Calculated properties

DD-r²SCANH with spin-orbit coupling run on Ag2Tl2TeS in Pmc21 finished: calculated E_gap = 0.98 eV
DFT-PBE run on Sn6Pt6Nb5 in C222 finished: calculated E_gap = 0.00 eV
DFT-HSE06 run on AlLuO3 in I41/a finished: calculated E_gap = 6.34 eV
r²SCAN+U run on Ni3TeO6 in P-31c finished: calculated E_gap = 2.24 eV; vs observed: Ni3TeO6 (R3): band gap 2.6 eV (single crystal, optical transmittance)
HSE06+D3 run on BeBr2 in Pca21 finished: calculated E_gap = 5.15 eV
DFT-HSE06 run on RhBO3 in R-3c finished: calculated E_gap = 3.14 eV
DFT-HSE06 run on Bi6O13 in Imm2 finished: calculated E_gap = 1.88 eV
r²SCAN+U run on Fe3Si2O8 in C2/m finished: calculated E_gap = 0.32 eV
DFT-HSE06 run on RbBi2F7 in P-3m1 finished: calculated E_gap = 6.34 eV
DFT-r2SCAN run on BiAgS2 in P3121 finished: calculated E_gap = 1.19 eV; vs observed: BiAgS2 (cubic distorted rocksalt, Fm-3m): optical gap 0.9 eV (bulk)
DFT-HSE06 run on Cs4Au2O in Pmma finished: calculated E_gap = 1.59 eV
DFT-r2SCAN run on KPO2F2 in P-4 finished: calculated E_gap = 6.14 eV
DFT-r2SCAN run on Li2CaGeO4 in I-42m finished: calculated E_gap = 5.03 eV
rev-vdW-DF2 run on BSF in P3m1 finished: calculated E_gap = 3.90 eV
DFT-HSE06 run on GaHgCuSe3 in C2221 finished: calculated E_gap = 0.67 eV
DFT-HSE06 run on BiOF in C2/m finished: calculated E_gap = 4.62 eV; vs observed: BiOF (P4/nmm): band gap 3.64 eV (optical gap)
DFT-HSE06 run on SnHfBa2O6 in Fm-3m finished: calculated E_gap = 5.91 eV
DD-RSH-CAM with spin-orbit coupling run on Ga2Sr3P4 in Pnnm finished: calculated E_gap = 1.30 eV
r²SCAN+U run on CrMnF6 in C2/c finished: calculated E_gap = 0.88 eV
DFT-HSE06 run on KIOF4 in Cm finished: calculated E_gap = 6.84 eV
DFT-HSE06 run on PtBi2O2Br4 in C2/m finished: calculated E_gap = 2.22 eV
DFT-r2SCAN run on CeNb2O6 in Cmmm finished: calculated E_gap = 0.00 eV
r²SCAN+U run on CoSiF8 in C2/m finished: calculated E_gap = 1.04 eV
DFT-HSE06 run on MnSb4 in P21/c finished: calculated E_gap = 0.00 eV
DFT-HSE06 run on ZnLiBO3 in Cm finished: calculated E_gap = 5.36 eV
DFT-HSE06 run on CuCl in P-3 finished: calculated E_gap = 3.14 eV; vs observed: CuCl (F-43m): band gap 3.4 eV (0 K)
optB86b-vdW run on CaCO3 in P-62c finished: calculated E_gap = 4.34 eV
DFT-HSE06 run on Mn2O3 in C2/c finished: calculated E_gap = 2.42 eV; vs observed: Mn2O3 (ζ, perovskite, P-1): band gap 0.45 eV (direct)
DFT-HSE06 run on Li5BO4 in P21/m finished: calculated E_gap = 7.96 eV
DFT-HSE06 run on Mg3PoSe2 in Cmc21 finished: calculated E_gap = 2.75 eV
rev-vdW-DF2 run on TlSO3F in R-3m finished: calculated E_gap = 4.25 eV
r²SCAN+U run on AlVO4 in Imma, no spin finished: calculated E_gap = 1.53 eV